Calculated properties

Compound; Space group; System; Functional; Atomic volume [Å³/atom]; lab value
ilmenite-type NbNaO3; -; -; PBEsol; 12.7; volume = 12.83 Å³/atom (diffraction)
AlScO3; R3c; under biaxial strain of -1.6% in the (0001) plane; LDA; 9.3; unstrained AlScO3 (Pnma): volume = 9.30 Å³/atom (293 K, diffraction)
MoTaN2; R-3m; -; PBE; 10.5; -
Ni5Fe3; Pmm2; under biaxial strain of -0.5% in the (001) plane; PBE; 11.1; -
GeC4Si3; P3m1; at 10 GPa; CHGNet 0.3.0 (machine-learned potential); 10.6; -
Ni4GeSi3; R3; -; PBEsol; 11.5; -
chalcopyrite ZnGeAs2; -; -; PET-OMat-S (machine-learned potential); 23.6; volume = 22.40 Å³/atom (diffraction)
VTaK2O6; P4mm; -; PET-OMat-S (machine-learned potential); 15.0; -
YCaPS; P4/mmm; -; TPSS; 23.0; -
Hf2SrBaO6; P4/mmm; under biaxial strain of -1.5% in the (110) plane; PET-OMAD-S (machine-learned potential); 13.8; -
Ir2B3; C2/m; uniaxially strained by +0.75% along [001]; PET-OMAD-S (machine-learned potential); 9.9; -
MoNbTa2C4; Cm; under biaxial strain of +0.8% in the (001) plane; PBE; 11.2; -